NbHf<sub>2</sub>CN<sub>2</sub> (I4mm), (110) slab, film thickness 9.0 Å; HSE; calculated band gap: 0.00 eV
TaPd3 (Pmmn), (100) surface, 9.1 Å film; HISS; calculated band gap: 0.00 eV
NbIr, (101) film, about 9 Å thick; HSE; calculated band gap: 0.00 eV
hexagonal LaBr<sub>3</sub> (P6<sub>3</sub>/m), (0001) slab, film thickness 11.1 Å; HSE; calculated band gap: 4.53 eV; vs experiment: bulk LaBr3 (P63/m): band gap 5.9 eV